{"compound": "mercuric cyanamide", "space_group": "P21/c", "method": "rVV10", "a-axis lattice constant [Å]": 5.533, "b-axis length [Å]": 7.096, "c lattice constant [Å]": 6.875, "experiment": "a = 5.552 Å (diffraction by Liu et al., on the paper's own axes)"}
{"compound": "Ti2TaNbN4", "space_group": "I4/mmm", "system": "S_N center (next to 1 Nb, 1 Ta and 4 Ti), 1 in 20", "method": "r²SCAN", "a-axis lattice constant [Å]": 4.366, "c lattice constant [Å]": 8.741, "mean dopant–neighbour distance over the 6 closest atoms [Å]": 2.424, "ΔV_atom/V_atom [%]": 2.807}
{"compound": "HfTi2N2", "space_group": "Immm", "method": "r²SCAN", "a-axis lattice constant [Å]": 3.116, "b-axis length [Å]": 4.108, "c lattice constant [Å]": 9.612, "crystal density [g cm⁻³]": 8.159, "average distance from each atom to its closest neighbor [Å]": 2.098, "smallest interatomic separation [Å]": 2.067}
{"compound": "Ga2Al2P3Sb", "space_group": "Pm", "system": "B_Ga center (next to 3 P and 1 Sb), 1 in 8", "method": "r²SCAN", "a-axis lattice constant [Å]": 5.570, "b-axis length [Å]": 3.933, "c lattice constant [Å]": 7.899, "mean dopant–neighbour distance over the 4 closest atoms [Å]": 2.132, "ΔV_atom/V_atom [%]": -2.971}
{"compound": "PdFeTe2", "space_group": "P-3m1", "method": "PBEsol", "a-axis lattice constant [Å]": 3.975, "c lattice constant [Å]": 5.504}
{"compound": "Mg2InSbO6", "space_group": "R3", "system": "Bi_Sb center, 14.3% Bi", "method": "HSE06", "a-axis lattice constant [Å]": 5.252, "c lattice constant [Å]": 14.12, "mean dopant–neighbour distance over the 6 closest atoms [Å]": 2.085, "ΔV_atom/V_atom [%]": 0.664}
{"compound": "FeCo2Ge2", "space_group": "Pmma", "system": "Rh_Co center (11-fold site), 1 in 12", "method": "r²SCAN", "a-axis lattice constant [Å]": 4.991, "b-axis length [Å]": 3.810, "c lattice constant [Å]": 6.770, "mean dopant–neighbour distance over the 11 closest atoms [Å]": 2.571, "ΔV_atom/V_atom [%]": 1.593}
{"compound": "chalcopyrite copper gallium ditelluride", "space_group": "I-42d", "system": "Mn_Ga center, 1 in 10", "method": "r²SCAN", "a-axis lattice constant [Å]": 6.033, "c lattice constant [Å]": 12.04, "mean dopant–neighbour distance over the 4 closest atoms [Å]": 2.694, "ΔV_atom/V_atom [%]": 0.194}
{"compound": "cerium disulfide", "space_group": "P4/nmm", "system": "P_S center (8-fold site), 1 in 16", "method": "PBEsol", "a-axis lattice constant [Å]": 3.965, "c lattice constant [Å]": 7.688, "mean dopant–neighbour distance over the 8 closest atoms [Å]": 2.702, "ΔV_atom/V_atom [%]": -0.002}
{"compound": "potassium trichlorocadmate", "space_group": "Imma", "method": "PBEsol", "a-axis lattice constant [Å]": 7.199, "b-axis length [Å]": 10.05, "c lattice constant [Å]": 7.272}
{"compound": "Ca3Al2As4", "space_group": "C2/c", "method": "r²SCAN", "a-axis lattice constant [Å]": 12.99, "b-axis length [Å]": 10.11, "c lattice constant [Å]": 6.636}
{"compound": "ZrAg4", "space_group": "Immm", "method": "r²SCAN", "a-axis lattice constant [Å]": 2.947, "b-axis length [Å]": 4.174, "c lattice constant [Å]": 14.76, "crystal density [g cm⁻³]": 9.562, "average distance from each atom to its closest neighbor [Å]": 2.895, "smallest interatomic separation [Å]": 2.881}
{"compound": "W4C3Si", "space_group": "P63/mmc", "system": "In_Si center, 16.7% In", "method": "r²SCAN", "a-axis lattice constant [Å]": 3.130, "c lattice constant [Å]": 22.35, "mean dopant–neighbour distance over the 6 closest atoms [Å]": 2.866, "ΔV_atom/V_atom [%]": 2.314}
{"compound": "ZnIn2SSe3", "space_group": "P1", "system": "I_Se center (site 2 of 3), 1 in 15", "method": "r²SCAN", "a-axis lattice constant [Å]": 5.748, "b-axis length [Å]": 5.739, "c lattice constant [Å]": 7.065, "mean dopant–neighbour distance over the 3 closest atoms [Å]": 2.922, "ΔV_atom/V_atom [%]": 3.032}
{"compound": "Zr2MoN3", "space_group": "C2/m", "method": "r²SCAN", "a-axis lattice constant [Å]": 12.34, "b-axis length [Å]": 3.069, "c lattice constant [Å]": 7.663, "crystal density [g cm⁻³]": 7.865, "average distance from each atom to its closest neighbor [Å]": 2.216, "β (conventional cell) [°]": 111.2}
{"compound": "Tb2CoGa8", "space_group": "P4/mmm", "system": "Ge_Ga center (site 2 of 3), 6.25% Ge", "method": "PBEsol", "remark": "not the ground state", "a-axis lattice constant [Å]": 4.155, "c lattice constant [Å]": 10.92, "mean dopant–neighbour distance over the 12 closest atoms [Å]": 2.958, "ΔV_atom/V_atom [%]": 0.157}
{"compound": "Ni3Fe2Co", "space_group": "P1", "method": "r²SCAN", "a-axis lattice constant [Å]": 3.559, "b-axis length [Å]": 4.408, "c lattice constant [Å]": 4.941, "crystal density [g cm⁻³]": 8.690, "average distance from each atom to its closest neighbor [Å]": 2.437, "average nearest-neighbor distance around Co (CN = 12) [Å]": 2.496}
{"compound": "Pt2CuAl3", "space_group": "P-4m2", "system": "Sn_Al center (next to 4 Pt), 1 in 12", "method": "r²SCAN", "a-axis lattice constant [Å]": 4.190, "c lattice constant [Å]": 11.67, "mean dopant–neighbour distance over the 4 closest atoms [Å]": 2.641, "ΔV_atom/V_atom [%]": 1.892}
{"compound": "TiPt8", "space_group": "I4/mmm", "system": "Au_Pt center (next to 11 Pt and 1 Ti), 6.25% Au", "method": "r²SCAN", "a-axis lattice constant [Å]": 8.386, "c lattice constant [Å]": 3.911, "mean dopant–neighbour distance over the 12 closest atoms [Å]": 2.820, "ΔV_atom/V_atom [%]": 0.816}
{"compound": "YCuSTe", "space_group": "R-3m", "system": "Ag_Cu center, 25% Ag", "method": "HSE06", "a-axis lattice constant [Å]": 4.436, "c lattice constant [Å]": 34.13, "mean dopant–neighbour distance over the 4 closest atoms [Å]": 2.792, "ΔV_atom/V_atom [%]": 2.307}
{"compound": "ScAg3As2O8", "space_group": "C2/m", "method": "HSE06", "a-axis lattice constant [Å]": 9.085, "b-axis length [Å]": 5.770, "c lattice constant [Å]": 7.262}
{"compound": "Pt3B", "space_group": "P6322", "system": "P_B center, 1 in 6", "method": "r²SCAN", "a-axis lattice constant [Å]": 5.305, "c lattice constant [Å]": 4.625, "mean dopant–neighbour distance over the 6 closest atoms [Å]": 2.305, "ΔV_atom/V_atom [%]": 2.863}
{"compound": "NbOI3", "space_group": "C2", "system": "Br substituting for I (site 3 of 3), 16.7% Br", "method": "r2SCAN+rVV10", "a-axis lattice constant [Å]": 14.32, "b-axis length [Å]": 3.926, "c lattice constant [Å]": 12.37, "mean distance between the dopant and the closest atom [Å]": 2.458, "ΔV_atom/V_atom [%]": -2.637}
{"compound": "Zn4S2SeTe", "space_group": "Pm", "system": "Al substituting for Zn (next to 3 S and 1 Se), under -2.4% of biaxial strain in the (001) plane ({10-10} on the underlying hexagonal axes), 25% Al", "method": "PBEsol", "a-axis lattice constant [Å]": 6.349, "b-axis length [Å]": 3.866, "c lattice constant [Å]": 7.368, "mean dopant–neighbour distance over the 4 closest atoms [Å]": 2.362, "ΔV_atom/V_atom [%]": 5.383}